Calculated properties

| formula | space group | case | expt. | functional | remark | result |
|---|---|---|---|---|---|---|
| NbAs | P63/mmc, hexagonal | - | - | PBE | - | density of electronic states g(E) within roughly 0.2 eV on either side of the Fermi level 0.601 states/eV per atom |
| Sn2CdPb3S6 | Cmmm, orthorhombic | biaxial ε_∥ = -0.75%, (100) plane | - | r2SCAN | - | length of lattice vector a 5.889 angstrom; lattice constant b 17.28 angstrom; cell length c 5.830 angstrom; crystallographic density D_x 6.515 g/cm³; average nearest-neighbor distance ⟨d_NN⟩ 2.795 angstrom; d_min(Pb–first shell) 2.847 angstrom |
| Pt2Ir2GeSi3 | Pm, monoclinic | - | - | r2SCAN | - | calculated VBM–CBM gap 0.00 eV |
| TiWS3Se | P3m1, trigonal | - | - | PBEsol | - | density of electronic states g(E) within roughly 0.2 eV on either side of the Fermi level 0.278 states/eV per atom |
| TiHfC | R3m, rhombohedral | biaxial ε_∥ = +0.5%, (10-10) plane | - | optB86b-vdW | - | density of electronic states g(E) within roughly 0.2 eV on either side of the Fermi level 0.599 states/eV per atom; mean magnitude of the group velocity on the Fermi surface 3.171 10⁵ m/s |
| NbTaC2 | P-6m2, hexagonal | uniaxial strain ε = +3% along [11-20] | - | PBE | doubtful | E_strain 1.186 meV per atom |
| Ga2S3 | Imm2, orthorhombic | pressure: 2 GPa | Ga2S3 (Cc) at ambient pressure: band gap 2.8 eV | PW91 | - | calculated VBM–CBM gap 1.66 eV |
| MgSc2C2 | P-3m1 | - | - | revPBE | - | volume per atom 13.8 Å³ per atom |
| TlCs3Cl6 | Fm-3m, cubic | - | - | PBE | - | calculated VBM–CBM gap 2.53 eV |
| Sb2PI | R-3m, rhombohedral | pressure: 4.5 GPa | - | PBE | - | length of lattice vector a 3.700 angstrom; cell length c 25.59 angstrom; crystallographic density D_x 6.590 g/cm³; average nearest-neighbor distance ⟨d_NN⟩ 2.893 angstrom; average Sb-site bond length (3 nearest neighbors) 2.755 angstrom |
| cubic SrF2 | Fm-3m, cubic | - | volume 16.26 Å³/atom (diffraction) | LDA | - | volume per atom 15.2 Å³ per atom |
| AlIn3Sc2N6 | Amm2, orthorhombic | - | - | PBEsol | - | maximum distance from In to its first-shell neighbors 2.461 angstrom |